Within DFT-PBEsol, a (100) slab of tetragonal Tl$_{2}$ZnGeSe$_{4}$ [I-42m] (7.9 Å slab) is found to have an IP of 5.71 eV.
A (100) slab of orthorhombic ordered SnS$_{0.5}$Se$_{0.5}$ [Pmn2$_{1}$] (8.2 Å slab) was studied in DFT-PBE, where its IP equals 5.06 eV.
A 2D sheet of BiSbSe$_{3}$ was studied in DFT-PBE, where its IP equals 5.64 eV.
Within DFT-HSE06, a sheet of MgAl2H8 [P-3m1] (2 layers) is found to have an IP of 8.63 eV.
Within PBE+D3(BJ), a (11-20) slab of 15R-ZnS (3.8 Å slab) is found to have an IP of 6.07 eV. In experiments on ZnS (phase not stated), the ionisation energy is 7.5 eV (photothreshold).
Within DFT-r2SCAN, a (010) slab of orthorhombic Ta$_{2}$O$_{5}$ [Pmmn] (13.0 Å slab) is found to have an IP of 5.86 eV.
A (100) slab of monoclinic SnGe$_{2}$ [C2/m] (6.3 Å slab, dangling bonds saturated with H) was studied in DFT-PBEsol, where its IP equals 4.64 eV.
A (11-20) slab of trigonal ordered Ga$_{0.5}$Al$_{0.5}$N [P3m1] (4.7 Å slab) was studied in DFT-PBEsol, where its IP equals 5.52 eV.
A (010) slab of monoclinic CdAl$_{2}$SnSb$_{4}$ [Cm] (9.0 Å slab) was studied in DFT-PBEsol, where its IP equals 4.74 eV.
Within DFT-PBEsol, a (11-20) slab of trigonal ordered Mg$_{0.5}$Cd$_{0.5}$Se [P3m1] (4.3 Å slab) is found to have an IP of 6.13 eV.
Within DFT (LDA), a (11-20) slab of rhombohedral InGaZnO$_{4}$ [R3m] (5.0 Å slab) is found to have an IP of 6.19 eV.
Within r2SCAN+rVV10, a sheet of SnPb3O4 [I4mm] (3 layers) (remark: doubtful) is found to have an IP of 2.96 eV.
A (10-10) slab of wurtzite MgTe [P6$_{3}$mc] (7.9 Å slab) was studied in PBE+D3(BJ), where its IP equals 5.80 eV.
A (11-20) slab of rhombohedral PbSnSeTe [R3m] (6.6 Å slab) was studied in DFT-PBEsol, where its IP equals 4.43 eV.
A (100) slab of orthorhombic Na$_{2}$MgCl$_{4}$ [Pbam] (13.7 Å slab) was studied in DFT-PBEsol, where its IP equals 6.74 eV.
A (11-20) slab of wurtzite GaP (15.3 Å slab) was studied in HSE06@PBE, where its IP equals 5.70 eV. Experiment gives GaP (F-43m) an ionisation energy of 6 eV (approximate).
A (010) slab of monoclinic Al$_{2}$B$_{3}$P$_{5}$ [Cm] (3.4 Å slab) was studied in DFT-PBEsol, where its IP equals 5.69 eV.
Within DFT-PBEsol, a (11-20) slab of rhombohedral GaAlNP [R3m] (3.5 Å slab) is found to have an IP of 5.90 eV.
Within DFT (LDA), the (100) surface of BiSi2TaO8 [I-4m2] (10.3 Å film) is found to have an IP of 6.95 eV.
A (0001)-oriented film of Li$_{3}$Bi (around 8 angstroms thick, outermost lithium swapped out for sodium) was studied in HSE03, where its IP equals 2.13 eV.
A (110) film of SiO2 (about 12 Å thick, with S for the outermost O) was studied in DFT (LDA), where its IP equals 7.23 eV.
Within DFT-PBEsol, a (110) slab of ZnTe (8.6 Å slab) is found to have an IP of 5.17 eV. In experiments on it, the ionisation energy is 5.76 eV ((110) face).
Within DFT-HSE06, the (11-20) surface of SrCdSnH2 [P3m1] (9.5 Å film) is found to have an IP of 4.50 eV.
The (11-20) surface of PbSnSSe [R3m] (6.3 Å film) was studied in HSEsol, where its IP equals 4.50 eV.
Within HSEsol, a (11-20) slab of trigonal LiCrPBr [P3m1] (5.3 Å slab) is found to have an IP of 5.55 eV.
Within DFT (LDA), the (110) surface of HInO2 [Pmn21] (13.6 Å film) is found to have an IP of 6.94 eV.
Within DFT-PBE, the (10-10) surface of wurtzite InSb [P63mc] (16.1 Å film) is found to have an IP of 4.52 eV. In the lab, InSb (F-43m) shows an ionisation energy of 4.77 eV.
Within DFT-PBEsol, the (010) surface of MgSnO2 [P21/m] (3.5 Å film) is found to have an IP of 4.78 eV.
A sheet of WMoSe4 [Pmmn] (1 layer) was studied in DFT-PBE, where its IP equals 5.20 eV.
A (11-20) slab of trigonal ordered Al$_{0.5}$Ga$_{0.5}$As [P3m1] (16.0 Å slab) was studied in PBE+D3(BJ), where its IP equals 5.03 eV.
Within optB86b-vdW, a 2D sheet of orthorhombic ordered GeS$_{0.5}$Se$_{0.5}$ [Pmc2$_{1}$] (thickness of 3 layers) (remark: doubtful) is found to have an IP of 4.68 eV. When GeS0.5Se0.5 (alloy, Pnma) is measured, the ionisation energy is 5.6 eV (XPS).
A (100) slab of monoclinic YScInN$_{3}$ [C2/m] (9.8 Å slab) was studied in DFT-PBEsol, where its IP equals 3.33 eV.